Calculated properties

According to DFT (r2SCAN), silver(II) oxide (AgO) in P4_2/mmc has a bulk modulus B of 120 GPa.
At the DFT (PBE) level, ordered PdGe0.5Si0.5 in Pmn2_1 shows a mass density of 8.233 g/cm3, an average nearest-neighbor distance of 2.499 angstrom, a lattice constant a of 3.449 angstrom, a b-axis length of 5.830 angstrom, a lattice constant c of 6.290 angstrom and an avg. NN distance at the Pd site (10 neighbors) of 2.734 angstrom.
At the DFT (PBEsol) level, Pb6SeS2Te3 in P31m (remark: without LO-TO splitting) shows a highest phonon wavenumber at q = 0 (without LO–TO splitting) of 177 1/cm.
According to SevenNet-0 (machine-learned potential), SnZnO2 in P3m1 has a V/N of 16.2 Å³/atom.
At the PET-OMAD-S (machine-learned potential) level, aluminum hydride (AlH3) in R-3c (-0.75% biaxial strain parallel to (10-10)) shows a V/N of 7.9 Å³/atom. As measured, unstrained AlH3 (Pnnm) has a volume of 9.52 Å³/atom (293 K, diffraction).
At the DFT (PBE) level, Sn6Fe3Mo3Zr in Cmm2 (at the lattice parameters of ZrMo3Fe3Ge6) shows an average nearest-neighbor distance of 2.608 angstrom and a mean first-shell distance at the Sn site of 2.657 angstrom.
At the SCAN level, Ta2ZnSn in Pmmm shows a DOS within ~0.2 eV of EF of 0.496 states/eV per atom.
At the AM05 level, InAuLu6 in Pm-3 shows a theoretical E_gap of 0.00 eV.
According to DFT (LDA), SnCO4 in P4/nbm (remark: doubtful: it includes the strain energy of another functional's geometry) has a ΔEf of -1.32 eV/atom.
According to DFT (r2SCAN), rutile titanium dioxide (+1% (001) biaxial strain, out-of-plane dimension fixed) has a lowest zone-center optical phonon frequency (negative if imaginary) of -56.20 1/cm, a direction-averaged optical dielectric constant of 6.986 and a direction-averaged n(0) of 2.643. As measured, unstrained TiO2 (rutile, P42/mnm) has an electronic permittivity of 7.37 (weighted mean over directions) and a refractive index of 2.6 (single crystal, at 1000 nm).
According to DFT (PBEsol), a 2D form of molybdenum diselenide (MoSe2) (in-plane εxx = εyy = +1%) has a lowest zone-center optical phonon frequency (negative if imaginary) of 166.7 1/cm.
According to SevenNet-0 (machine-learned potential), TaNb2TiO8 in Pm (+3.6% biaxial strain parallel to (010)) has a strain energy of 26.50 meV atom⁻¹ and an average in-plane stress (σxx + σyy)/2 (tensile > 0) of 9.055 GPa.